DFT results

Task: estimate the PBE result for MoNbSi (space group P3m1) (on the lattice of TaNbSi).
Answer: electronic DOS in a window of about ±0.2 eV centered on the Fermi energy 0.657 states/eV per atom and average v_F 5.536 10⁵ m/s

Task: estimate the PBEsol result for B2 AuZn ((001) biaxial strain, ε_∥ = +1.6%, ε_⊥ = 0).
Answer: electronic DOS in a window of about ±0.2 eV centered on the Fermi energy 0.235 states/eV per atom, average v_F 14.78 10⁵ m/s, directionally averaged bare plasma frequency 9.394 eV, ħω_p,ab 9.392 eV, ħω_p,c 9.397 eV and product of resistivity and electron mean free path, averaged over directions 8.263 10⁻¹⁶ Ω m²

Q: What does r²SCAN give for WSiC2 (space group P-4m2, #115)?
A: The ΔE_f is 0.24 eV per atom.

Task: estimate the PBEsol result for 3R-CaSi2 (space group R-3m, #166) (uniaxial strain ε = +2.4% along [1-100]).
Answer: electronic DOS in a window of about ±0.2 eV centered on the Fermi energy 0.252 states/eV per atom, average v_F 4.202 10⁵ m/s, directionally averaged bare plasma frequency 2.546 eV, product of resistivity and electron mean free path, averaged over directions 37.57 10⁻¹⁶ Ω m², total energy per atom referenced to zero strain 4.306 meV atom⁻¹ and uniaxial tensile stress (negative in compression) 2.692 GPa

Q: What does PBE give for In (space group I4/mmm) (at 1 GPa)?
A: The in-plane ρ_0 × λ (⊥ c) is 7.106 10⁻¹⁶ Ω m² and the c-axis resistivity–mean free path product is 7.744 10⁻¹⁶ Ω m².

Task: estimate the PBEsol result for delafossite InCuO2 (space group R-3m, #166).
Answer: incompressibility 134 GPa

Task: estimate the WC result for B2 CoAl.
Answer: electronic DOS in a window of about ±0.2 eV centered on the Fermi energy 0.410 states/eV per atom

Q: What does r²SCAN give for HfZr2NbN4 (space group P-6m2, #187)?
A: The softest optical mode frequency at q = 0 (negative if unstable) is 102.2 cm^-1.

Q: What does PBEsol give for fluorite-type LuH2 (at p = 2 GPa)?
A: The cell length a is 4.926 Å, the density ρ is 9.836 g/cm^3, the ⟨d_NN⟩ is 2.133 Å, the shortest Lu–X distance (X in the first shell) is 2.133 Å, the distance from Lu to its farthest first-shell neighbor is 2.133 Å and the volumetric change is -1.934 %.
Experimentally, LuH2 (fluorite type, Fm-3m) at ambient pressure has a = 5.033 Å. Experimentally, LuH2 (fluorite, Fm-3m) at ambient pressure has a density of 9.22 g/cm³.

Task: estimate the MACE-MPA-0 (machine-learned potential) result for AlBP2 (space group R3m, #160) (under biaxial strain of -1% in the (11-20) plane).
Answer: volume 15.9 Å³ per atom

Task: estimate the PBEsol result for B2AsSb (space group R3m, #160) (under biaxial strain of +4.5% in the (11-20) plane).
Answer: total energy per atom referenced to zero strain 54.23 meV atom⁻¹ and average in-plane stress (σ_xx + σ_yy)/2 (tensile > 0) 11.31 GPa

Q: What does LDA give for NiCuAl2 (space group P4/mmm)?
A: The elastic stiffness coefficient c13 is 143.6 GPa, the elastic stiffness coefficient c33 is 197.6 GPa, the elastic stiffness coefficient c44 is 122.7 GPa, the Poisson's ratio from the Hill-averaged bulk and shear moduli is 0.307, the polycrystalline longitudinal sound velocity is 6.526 km s⁻¹ and the transverse sound velocity v_t of the polycrystalline aggregate is 3.443 km s⁻¹.

Task: estimate the PBEsol result for GaBAs2 (space group P-4m2, #115) (under biaxial strain of +2.4% in the (001) plane).
Answer: incompressibility 85 GPa

Task: estimate the PBEsol result for tetragonal Pt2Si.
Answer: volume 15.3 Å³ per atom
In the lab, it shows a volume of 15.49 Å³/atom (diffraction).

Q: What does vdW-DF2 give for NbMo (space group P4/mmm) (3 + 3 superlattice)?
A: The electronic DOS in a window of about ±0.4 eV centered on the Fermi energy is 0.753 states/eV per atom.

Q: What does PET-OMAD-S (machine-learned potential) give for NbP (space group I41md)?
A: The incompressibility is 177 GPa.
In the lab, it shows a bulk modulus of 207 GPa (synchrotron XRD in a diamond anvil cell).

Task: estimate the PBEsol result for NbB2 (space group P6/mmm, #191) (with the lattice vectors of MoB2).
Answer: electronic DOS in a window of about ±0.2 eV centered on the Fermi energy 0.316 states/eV per atom and average v_F 8.802 10⁵ m/s

Task: estimate the PBEsol result for alpha-MoB2 (space group P6/mmm, #191) (at p = 16 GPa).
Answer: electronic DOS in a window of about ±0.2 eV centered on the Fermi energy 0.457 states/eV per atom, average v_F 6.923 10⁵ m/s, directionally averaged bare plasma frequency 8.730 eV, ħω_p,ab 8.322 eV, ħω_p,c 9.495 eV and product of resistivity and electron mean free path, averaged over directions 4.960 10⁻¹⁶ Ω m²

Task: estimate the PBEsol result for CaGe2 (space group P-3m1, #164) (remark: doubtful: differences from other cells or methods may come from unequal k-meshes, smearings or other settings).
Answer: mean linear expansion coefficient α at 300 K 14.98 10⁻⁶/K, in-plane (⊥ c) coefficient of linear thermal expansion at 300 K 10.37 10⁻⁶/K, c-axis coefficient of thermal expansion (CTE) at 300 K 24.21 10⁻⁶/K and mode-averaged Grüneisen parameter at T = 300 K 1.339

Q: What does PBEsol give for NaZnAs (space group P4/nmm)?
A: The volume is 20.0 Å³ per atom.

Q: What does PBEsol give for α-Ca (remark: doubtful)?
A: The room-temperature resistivity is 9.2 micro-ohm cm.
Experiment gives it a resistivity of 3.6 μΩ cm (273 K).

Task: estimate the PBEsol result for antiperovskite La3InN.
Answer: room-temperature resistivity 33.7 micro-ohm cm

Q: What does PBEsol give for IrCuGa2 (space group P4/mmm, #123) (with the lattice vectors of IrCuAl2)?
A: The in-plane ρ_0 × λ (⊥ c) is 17.50 10⁻¹⁶ Ω m² and the c-axis resistivity–mean free path product is 8.974 10⁻¹⁶ Ω m².

Q: What does MACE-MPA-0 (machine-learned potential) give for Ti2CO (space group R-3m)?
A: The softest optical mode frequency at q = 0 (negative if unstable) is 184.5 cm^-1.

Q: What does PBEsol give for ordered Mg0.5Zn0.5Te (space group P3m1, #156)?
A: The volume is 30.6 Å³ per atom.

Q: What does PBEsol give for rock-salt ZrN (space group Fm-3m) (remark: without LO-TO splitting)?
A: The top zone-centre optical mode is 501 cm^-1.

Q: What does PET-OMAD-S (machine-learned potential) give for half-Heusler ZrCoAs?
A: The incompressibility is 150 GPa.

Task: estimate the PBEsol result for WSi (space group Pm-3m, #221).
Answer: density ρ 12.61 g/cm^3, ⟨d_NN⟩ 2.627 Å, cell length a 3.033 Å and mean distance d_avg of the 8 nearest atoms from the W site 2.627 Å

Q: What does PBEsol give for rock-salt BaSe (space group Fm-3m) (-1% biaxial strain in the (001) plane)?
A: The calculated E_g is 1.77 eV.
In experiments on unstrained BaSe (NaCl structure, Fm-3m), the band gap is 3.42 eV (2 K, indirect, X-Gamma).

Task: estimate the LAK result for Si2CSn (space group Fmm2, #42).
Answer: volume 19.1 Å³ per atom

Q: What does PBEsol give for Ti2AlN (space group P63/mmc, #194) (under biaxial strain of +2.4% in the (0001) plane)?
A: The cell length a is 3.036 Å, the lattice parameter c is 13.34 Å, the density ρ is 4.266 g/cm^3, the ⟨d_NN⟩ is 2.267 Å, the shortest Al–X distance (X in the first shell) is 2.821 Å and the distance from Al to its farthest first-shell neighbor is 3.036 Å.
As measured, unstrained Ti2AlN (P63/mmc) has a = 2.989, c = 13.614 Å (powder). As measured, unstrained Ti2AlN (hexagonal H phase, P63/mmc) has a density of 4.3 g/cm³ (calculated from lattice parameters).

Task: estimate the PBE result for Ti4Mo2CN (space group P-3m1, #164) (remark: doubtful: it includes the strain energy of another functional's geometry).
Answer: ΔE_f -0.62 eV per atom